At the r2SCAN level, LaYPd6 (P4/mmm) shows a shear elastic modulus of 53 GPa and a Young's modulus (Y) of 140 GPa. At the r2SCAN+rVV10 level, In8Bi(0001) (No. 162) shows an E_vac − E_F of 3.9 eV. At the PBEsol level, V3Se4(11-20) (No. 176) shows a surface formation energy of 0.8 J m-2. In the lab, Fe (δ, Im-3m) shows a mean surface energy of 2.22 J/m² (high temperature, printed temperature unit doubtful). At the r2SCAN level, hcp elemental iron(20-23) (No. 194) (remark: perhaps lowered by a distortion) shows a surface formation energy of 1.7 J m-2. At the r2SCAN level, Ca2ScAlO5 (No. 62) shows a calculated VBM–CBM gap of 4.2 eV. According to r2SCAN, the (001) surface of TlCd2O2(BO3) (P2/m) has a surface formation energy of 1.1 J m-2. According to r2SCAN+D4, YBiThTe2 (No. 160) has a shear elastic modulus of 14 GPa and a Young's modulus (Y) of 35 GPa. At the r2SCAN level, Mn5FeCr6N12 (No. 8) shows an atomic volume of 9 Å^3/atom. At the HSE06 level, Na2CaMn2GeV2O12 (No. 142) shows a calculated smallest direct band-gap energy E_g,dir of 2.81 eV. According to HSE06, Na6Ca(SO4)4 (C2) has a calculated VBM–CBM gap of 7.3 eV. At the r2SCAN level, Y3Zn (No. 62) shows a density of 4.80 g/cc, a formation energy with respect to competing phases of 41 meV/atom, an E_coh of 3.62 eV/atom and a Fermi-level density of states of 0.46 per eV per atom. According to the study of a defect (r2SCAN, against HSE06's band edges), interstitial H in ordered ZnTe0.5Se0.5 (No. 122) has an E_f(defect) at E_F = (E_V + E_C)/2 for the most favorable chemical potentials of 2.14 eV. According to r2SCAN+rVV10, Hg3Te2Cl2 (No. 199) (face: (1 1 0)) has a minimum surface energy among terminations of the (110) plane of 0.34 J m-2. At the r2SCAN level, Li7Pt2Ag9Sn6 (No. 25) shows a shear elastic modulus of 21 GPa and a Young's modulus (Y) of 58 GPa. According to r2SCAN, ScTaGe(10-10) (No. 189) has an E_vac − E_F of 3.4 eV. At the r2SCAN level, Ca2CuAlAs2Se (No. 10) shows a density of 4.36 g/cc, a formation energy with respect to competing phases of 26 meV/atom and an E_coh of 4.07 eV/atom. According to r2SCAN+U+rVV10, W5Re2O22(010) (No. 36) (remark: the crystal distorts in a learned potential) has a semi-local DFT electron affinity (EA) of 6.79 eV and a VBM depth below vacuum (semi-local functional) of 8.26 eV. At the r2SCAN level, NiPd3Hg4 (No. 123) shows a density of 14.46 g/cc, a formation energy with respect to competing phases of 86 meV/atom, an E_coh of 2.44 eV/atom and a Fermi-level density of states of 0.30 per eV per atom. At the r2SCAN level, Ba3SrTh4O12 (No. 161) shows an atomic volume of 18 Å^3/atom. At the r2SCAN level, Er3RhB4 (No. 47) shows a shear elastic modulus of 96 GPa and a Young's modulus (Y) of 237 GPa. According to r2SCAN, the (112) surface of YScO3 (Pnma) has a valence band maximum below the vacuum level of 6.4 eV. At the r2SCAN level, Pb7PdCr8O32 (No. 1) shows a density of 5.77 g/cc, a formation energy with respect to competing phases of 35 meV/atom and an E_coh of 4.65 eV/atom. Measurements on MnTe (P63mc) find an ionisation energy of 5 eV (film, UPS work function plus XPS valence-band maximum). According to r2SCAN, hexagonal manganese monotelluride(20-23) has a valence band maximum below the vacuum level of 4.8 eV. According to r2SCAN, NaBa4B3N6 (Im-3m) has a total magnetic moment per atom of 0.0 Bohr magnetons per atom. At the r2SCAN level, Na5Cu5O6F2 (No. 11) shows a ΔE_f of -1.4 eV/atom. At the r2SCAN level, NaSr15Ir8Ta8O48(110) (No. 82) shows a surface formation energy of 1.4 J m-2. At the r2SCAN level, Ni33O32 (No. 111) shows a maximum local magnetic moment of 1.58 μ_B, a net magnetization of 0.00 T and an energy by which FM order is favored over the best competing order of -138 meV per magnetic atom. According to r2SCAN, Zr12Sn2TaMoO32 (No. 42) has a ΔE_f of -3.3 eV/atom. According to r2SCAN, Tl2MgO4(310) (No. 227) has a valence band maximum below the vacuum level of 6.2 eV. At the r2SCAN level, a neutral missing O atom in ordered In0.75Al1.25O3 (No. 230) shows a net magnetic moment of the vacancy supercell relative to the pristine supercell of 0.00 μ_B. At the r2SCAN level, MgTiTeO6 (P-31c) shows an atomic volume of 11 Å^3/atom. At the the study of doping limits (r2SCAN+rVV10, against HSE06's band edges) level, CuAsS2 (No. 62) shows a p-type Fermi level limit above E_v of -0.39 eV and an n-type doping limit (E_CBM − E_F) of 0.59 eV.